Computed values

Within r2SCAN+D4, the (0 0 1) surface plane of alpha-cristobalite silica (film thickness 8.9 Å) is found to have an electron affinity (EA) of 4.3 eV. In the lab, SiO2 (amorphous) shows an electron affinity of 0.9 eV (298 K). Sc$_{3}$InSi$_{4}$O$_{14}$ (C2, #5) was studied in SevenNet-l3i5 (machine-learned potential), where its bulk modulus B equals 157 GPa. Within GGA-PBEsol, B2 TiRu (Pm$\bar{3}$m, #221) is found to have an enthalpy of formation of -0.7 eV atom⁻¹. Measurements on it find a formation enthalpy of -154 kJ/mol (calorimetry). Li3VS4 (P-43m) was studied in BLYP, where its enthalpy of formation equals -1.3 eV atom⁻¹. V$_{\mathrm{Mo}}^{×}$ (6-fold site) in Mo$_{3}$B$_{2}$ (P4/mbm, #127) (30-atom supercell, B-rich conditions) was studied in GGA-PBE, where its ΔE$_{f}$ equals 2.0 eV. The (0 1 0) surface plane of titanium dioxide (Pnma, #62) (film thickness 5.7 Å) was studied in PET-OMAD-S (machine-learned potential), where its γ$_{surf}$ equals 0.3 J/m². Experimentally, TiO2 (rutile, P42/mnm) has a mean surface energy of 2.2 J/m² (calorimetry). Within GGA-PBEsol, the (1 1 0) surface plane of B2 CoFe (Pm$\bar{3}$m, #221) (film thickness 7.9 Å) is found to have a magnetization M of 2.2 μB per atom. Se$_{\mathrm{Sb}}$ (site 3 of 3) in Ga$_{8}$P$_{3}$As$_{2}$Sb$_{3}$ (Pm, #6) (sublattice concentration 1/6) was studied in GGA-PBE, where its a-axis length equals 7.159 Å, its b-axis lattice constant equals 8.257 Å, its c lattice constant equals 7.114 Å, its avg. dopant–NN distance (4 neighbors) equals 2.640 Å and its ΔV$_{atom}$/V$_{atom}$ equals -0.236 %. Within r2SCAN meta-GGA, N$_{\mathrm{O}}$ (next to 1 Ge and 2 Si) in GeSiO$_{4}$ (Cmmm, #65) (6.25% N-doped, +2% (001) epitaxial strain ({001} in tetragonal indexing)) is found to have a total spin moment m$_{s}$ of the cell of 1 Bohr magnetons and a maximum local spin moment of 0.617 Bohr magnetons. Within HSE06@PBE, a sheet of PbI2 (P63mc) (3 layers) is found to have an electron affinity (EA) of 3.6 eV. Within GGA-PBE, AuCuIn (Cmcm, #63) is found to have a density of states within about 0.2 eV of the Fermi energy of 0.278 states/eV per atom. Within WC, the (110) surface of rock-salt ZrN (Fm-3m) (8.0 Å film) is found to have a theoretical E$_{g}$ of 0.0 eV. In experiments on bulk ZrN (NaCl type, Fm-3m), the band gap is 0 eV (a metal, no gap).